Computed values

ordered Sn0.25Si0.25Ge0.5 (R3m)
functional: DFT (PBEsol)
remark: doubtful
DOS within ~0.2 eV of EF: 0.056 states/eV per atom

In2AlGaS6 (R3)
functional: DFT (PBE)
formation enthalpy: -0.61 eV atom⁻¹

ullmannite-type PdSbTe
functional: PET-OMat-S (machine-learned potential)
formation enthalpy: -0.38 eV atom⁻¹

Ni2Al5 (C2/m), (110) surface, 10.6 Å film
functional: DFT (PBEsol)
γ_surf: 1.52 J/m²

r-BN (R3m)
functional: rev-vdW-DF2
a-axis lattice constant: 2.511 angstrom
unit cell dimension c: 9.713 angstrom
mass density: 2.332 g/cc
average nearest-neighbor distance ⟨dNN⟩: 1.450 angstrom
average layer spacing d_avg: 3.238 angstrom
observed: a = 2.504, c = 10 Å (r-BN, 298 K, X-ray structural analysis), density 2.25 g/cm³ (rhombohedral)

Ag3SbO4 (P-43n)
functional: DFT (PBEsol)
calculated band gap: 0.00 eV

Mg3CdZn2O6 (P3m1)
functional: MACE-MPA-0 (machine-learned potential)
bulk modulus B: 154 GPa

rock-salt MgS (Fm-3m), Sb substituting for S, 1 in 27
functional: MS2
calculated largest energy gap near the Fermi level: 1.877 eV
calculated energy gap between occupied and unoccupied states: 0.000 eV

FeTaN2 (P-6m2), (11-20) surface, 8.8 Å film
functional: DFT (PBE)
net spin moment: 0.61 μ_B/atom

Nb3Co8 (C2/m)
functional: MACE-MPA-0 (machine-learned potential)
volume: 12.7 Å^3/atom

TaNi3 (Pmmn)
functional: vdW-DF-cx
remark: doubtful: it includes the strain energy of another functional's geometry
formation enthalpy: -0.39 eV atom⁻¹

Hf2ZrS2Se4 (P3m1), As on the Se site (site 3 of 4), substitution level 1/16
functional: DFT-LDA
remark: doubtful
net magnetic moment of the simulation cell (spin only): 0.000 Bohr magnetons
largest local magnetic moment (spin contribution): 0.000 Bohr magnetons

TiFe, (110)-oriented film, about 8 Å thick, with ruthenium in place of the outermost iron
functional: DFT (PBEsol)
average nearest-neighbor distance ⟨dNN⟩: 2.524 angstrom
separation of the outermost nuclei along the surface normal: 6.389 angstrom
first-neighbor distance from a substitutional site to the film's host atoms: 2.520 angstrom

Hf2TiNbN4 (Pmmm), neutral Nb-on-Ti antisite defect, supercell of 32 atoms
functional: DFT (PBEsol)
DOS within ~0.4 eV of EF: 0.397 states/eV per atom

HoS (Fm-3m), (110) surface, 3.9 Å film
functional: DFT (PBE)
average nearest-neighbor distance ⟨dNN⟩: 2.662 angstrom
film thickness t from the outermost nuclear positions: 2.118 angstrom
shortest interatomic distance: 2.662 angstrom

ordered AlP0.2As0.8(100) (I-4), 17.8 Å slab
functional: DFT (PBEsol)
average nearest-neighbor distance ⟨dNN⟩: 2.419 angstrom
film thickness t from the outermost nuclear positions: 17.10 angstrom
shortest interatomic distance: 2.373 angstrom

SnPbSi4Ge6 (C222)
functional: PET-OMAD-S (machine-learned potential)
Hill-averaged shear modulus GH: 28.84 GPa
aggregate Young's modulus Y (VRH): 75.01 GPa
highest Γ-point phonon frequency of the simulation cell: 372.0 cm⁻¹
mixing energy relative to SnSi2Ge3 and PbSi2Ge3 in the I-4m2 structure: 0.754 meV per atom

Sn2GePb(11-20) (P3m1), 4.5 Å slab
functional: DFT-LDA
valence band maximum below the vacuum level: 4.50 eV

Ti2AlC MAX phase (P63/mmc), (10-10) surface, 8.0 Å film
functional: DFT (PBE)
γ_surf: 2.52 J/m²

In2AlN3 (Cmc21), (100) surface, 5.1 Å film
functional: HSE06@PBE
electron affinity χ: 4.29 eV

corundum-type In2O3 (R-3c), (0001) surface, 9.7 Å film
functional: HSE06@PBE
calculated Eg (direct): 2.841 eV
observed: bulk In2O3 (Ia-3): band gap 2.6 eV

ordered Ga0.75Al0.25N(11-20) (P3m1), 6.3 Å slab
functional: PBE0@PBE
electron affinity χ: 3.09 eV

Ga5AlP6 (C222)
functional: rSCAN
calculated largest energy gap near the Fermi level: 1.896 eV
calculated energy gap between occupied and unoccupied states: 1.896 eV

silica (P6_322), neutral O self-interstitial, supercell size: 36 atoms, chemical potential limit: O-rich
functional: SevenNet-0+D3(BJ) (machine-learned potential)
remark: doubtful: the cell's symmetry or starting geometry may have kept it from a lower structure
E_f: 2.80 eV

Mo6PtAl (Pm-3), neutral Al-on-Pt antisite defect, supercell of 32 atoms
functional: DFT (PBE)
DOS within ~0.4 eV of EF: 0.679 states/eV per atom

rutile molybdenum dioxide(001) (P4_2/mnm), 7.9 Å slab
functional: DFT (PBEsol)
DOS within ~0.2 eV of EF: 0.545 states/eV per atom

TiSi2-type titanium digermanide
functional: DFT (PBEsol)
a-axis lattice constant: 5.002 angstrom
lattice parameter b: 8.525 angstrom
unit cell dimension c: 8.727 angstrom
mass density: 6.894 g/cc
average nearest-neighbor distance ⟨dNN⟩: 2.607 angstrom
shortest interatomic distance: 2.607 angstrom
observed: a = 8.611, b = 5.031, c = 8.789 Å (powder XRD, on the paper's own axes), density 6.69 g/cm³ (TiSi2 type, X-ray)

AuSn2(111) (Fm-3m), 3.9 Å slab
functional: revPBE
work function Φ: 4.03 eV

W2Mo2SSe7 (P3m1), neutral missing Mo atom (site 2 of 2), supercell of 36 atoms
functional: PBE+D3(BJ)
remark: doubtful: the moment doesn't fit the electron count, so bands are partly filled on this k-mesh
calculated energy gap between occupied and unoccupied states: 0.000 eV

Al3InP4 (P-43m)
functional: WC
calculated band gap: 1.63 eV

Be5Fe2Al4 (C2/m)
functional: vdW-DF-cx
DOS within ~0.4 eV of EF: 0.381 states/eV per atom

MgCr2Se4 (Fd-3m)
functional: DFT (PBE)
remark: doubtful: it includes the strain energy of another functional's geometry
formation enthalpy: -0.74 eV atom⁻¹